HSE06 gives ordered Mg0.5Zn0.5S0.5Te0.25Se0.25 (#6) (using the Mg2Cd2S2TeSe cell parameters) a theoretical band gap of 1.87 eV.

Experiment gives unstrained MoTe2 (2H, P63/mmc) a band gap of 1.0 eV (indirect, bulk). LDA+SOC gives hexagonal molybdenum(IV) telluride (+2.25% [1-100]/[0001] shear strain) a theoretical band gap of 0.72 eV.

LDA gives Mo2WTaSe8 (#187) ((0001) in-plane biaxial strain of -1.5%) a theoretical band gap of 0.00 eV.

In experiments on InSe (P63/mmc), the band gap is 1.34 eV (as the energy of the lowest free exciton, at 17 K, by optical absorption, on a single crystal). PBEsol0 gives β-indium(II) selenide (#194) ((0001) in-plane biaxial strain of -2%) a theoretical band gap of 2.08 eV.